Computed values

r2SCAN+U predicts that CoF2 (space group P42/mnm) has a maximum integrated spin magnetization within an atomic sphere of 2.64 Bohr magnetons, an average spin splitting in the highest 1 eV of occupied states of 0.043 eV, an average spin splitting within 1 eV above the conduction band minimum of 0.007 eV and an energy change from the most favourable altermagnetic order to the most favourable competing order of 2.2 meV per magnetic atom. As measured, CoF2 (P42/mnm) has an ordered moment of 2.57 μB (for Co, at a low temperature). r2SCAN+rVV10 predicts that CePrH2Cl4 (space group #187) has a 3p orbital population per Cl atom (occupied states) of 5.4 and a centroid of the occupied Cl 3p PDOS (E_VBM = 0) of -4.33 eV. r2SCAN gives La4NiGa (space group #15) a DOS(EF) of 0.83 per eV per atom. r2SCAN+rVV10 predicts that Y6CuBi2 (space group #189) (remark: metallic, and in good metals electrons carry most of the heat) has a B/G of 1.72, a vl of 4.01 km s⁻¹, a shear wave velocity of 2.30 km s⁻¹, an average elastic wave velocity vm of 2.55 km s⁻¹, a Debye characteristic temperature of 250 K and a lower limit of lattice thermal conductivity of 0.52 W/mK. r2SCAN gives LaNi2As2 (space group P4/nmm) an absorptive part ε2 of the interband dielectric function averaged from 800 to 2500 nm of 32. r2SCAN predicts that Ta3Nb2In (space group #12) has a bare Drude plasma energy of 2.49 eV, a smallest eigenvalue of the unscreened plasma frequency tensor of 2.43 eV, a first (lowest) plasmon energy of 19.93 eV, a −ε′/ε″ (633 nm) of 0.13, a solar absorptance of an opaque sample of 39 % and a daylight transmission at 10 nm thickness of 22 %. r2SCAN gives V3Ru (space group #63) a mean Bader atomic volume of vanadium of 11.1 Å³ and a mean Bader atomic volume of ruthenium of 19.3 Å³. HSE06 predicts that Li4CrReO6 (space group #5) has a calculated electronic band gap of 1.7 eV. r2SCAN predicts that YPd2Zn9 (space group I41/amd) has a λ at the reflectance dip of 460 nm and a dip reflectivity R_dip of 53 %. r2SCAN predicts that Ba2Au6ZnGa (space group #166) has an ε″ (interband, 3 eV) of 6.1 and an ε″ (interband, 5 eV) of 4.9. r2SCAN predicts that Sr2CeZrO6 (space group P21/c) has a 5d orbital population per Ce atom (occupied states) of 1.5, a centroid of the occupied Ce 5d PDOS (E_VBM = 0) of -2.21 eV, a 4f orbital population per Ce atom (occupied states) of 0.9, a centroid of the occupied Ce 4f PDOS (E_VBM = 0) of -0.85 eV, a 4d orbital population per Zr atom (occupied states) of 1.8 and a centroid of the occupied Zr 4d PDOS (E_VBM = 0) of -2.37 eV. HSE06 predicts that 2H-silicon carbide has a calculated Eg^dir of 5.06 eV and a calculated electronic band gap Eg with SOC included of 3.16 eV. When it is measured, the band gap is 3.3 eV (2H). When SiC (3C, F-43m) is measured, the smallest direct gap is 6.0 eV (298 K). r2SCAN+rVV10 gives Tl2ScGaCl6 (space group #148) an electric field gradient Vzz at Ga of 1.45 ×10²¹ V/m², a gallium electric field gradient (EFG) asymmetry parameter of 0.00, a Ga NQCC (absolute value) of 6.00 MHz, a highest nuclear quadrupole resonance frequency of gallium of 3.00 MHz, an electric field gradient Vzz at Cl of 4.81 ×10²¹ V/m² and a chlorine electric field gradient (EFG) asymmetry parameter of 0.09. r2SCAN predicts that TaW5 (space group C2/m) has a V/N of 16 Å³ per atom. r2SCAN predicts that TiPtGa2 (space group #123) has a mean Bader atomic volume of titanium of 10.1 Å³, a mean Bader atomic volume of platinum of 21.6 Å³ and a mean Bader atomic volume of gallium of 14.3 Å³. r2SCAN gives La3Mg3Ir2Pt (space group #189) a C_abs/V of a small sphere in water (400–700 nm) of 17 μm²/μm³ and a C_abs/V of a small sphere in water (700–1350 nm) of 5.2 μm²/μm³. r2SCAN gives TlFeS2 (space group #12) an electron DOS mass mde of 4.2 m_0, an effective density of states in the conduction band at 300 K of 2.2e+20 per cm³, a ΔE to next CB (same spin) of 0.00 eV, a valence-band hole effective mass of 1.9 m_0, a hole DOS mass mdh of 3.4 m_0 and a NV (300 K) of 1.6e+20 per cm³. r2SCAN gives Mg6HgPb2 (space group #189) a DOS(EF) of 0.20 per eV per atom. r2SCAN+U gives TlCu4F7 (space group Immm) a mean Bader atomic volume of thallium of 27.9 Å³, a mean Bader atomic volume of copper of 10.2 Å³ and a mean Bader atomic volume of fluorine of 12.9 Å³. r2SCAN+rVV10 predicts that Al2Te3 (aluminum telluride) (space group #9) has a single-crystal elastic constant C11 of 61.3 GPa, a single-crystal elastic constant C12 of 18.2 GPa, a single-crystal elastic constant C13 of 13.4 GPa, a single-crystal elastic constant C22 of 52.9 GPa, a single-crystal elastic constant C23 of 12.2 GPa and a single-crystal elastic constant C33 of 75.0 GPa. r2SCAN+rVV10 gives AgAlP2S6 (space group #5) a shear modulus G of 20.2 GPa, a Young's modulus E of 51.0 GPa, a transverse contraction ratio of 0.26, a D_calc of 3.18 g/cm3, a bulk modulus B of 27.6 GPa and a universal anisotropy of 4.8. r2SCAN gives Au4InSb (space group #8) a 5d orbital population per Au atom (occupied states) of 9.7, an EF-referenced center of mass of the occupied Au 5d partial DOS of -4.58 eV, a 5s orbital population per In atom (occupied states) of 1.4, an EF-referenced center of mass of the occupied In 5s partial DOS of -5.69 eV, a 5p orbital population per In atom (occupied states) of 2.1 and an EF-referenced center of mass of the occupied In 5p partial DOS of -3.75 eV. r2SCAN+SOC predicts that CsAgSe (space group #63) has a spin-splitting energy ΔE (VB) of 0.00 meV, a VB spin-splitting coefficient α of 0.00 eV Å, a conduction-band spin splitting Δc of 0.00 meV and a CB spin-splitting coefficient α of 0.00 eV Å. r2SCAN predicts that BaCaCoN2 (space group C2/m) has a calculated electronic band gap of 0.4 eV.